Simulation summary

hybrid DFT (HSE06) run on L12 TiAl3 (space group Pm-3m) finished: volume = 15 Å^3/atom
HSEsol run on BaZnGe (space group P63/mmc), +1.6% biaxial strain in the (0001) plane finished: volume = 27 Å^3/atom; vs measured: unstrained BaZnGe (P63/mmc): volume 27.68 Å³/atom (diffraction)
HISS run on CoCu₂In₂ (space group P3m1), at 16 GPa finished: volume = 15 Å^3/atom
hybrid DFT (HSE06) run on Mo₂Cr₃Fe (space group R3̄m), ε_[112̄0] = +1.5%, uniaxial finished: volume = 12 Å^3/atom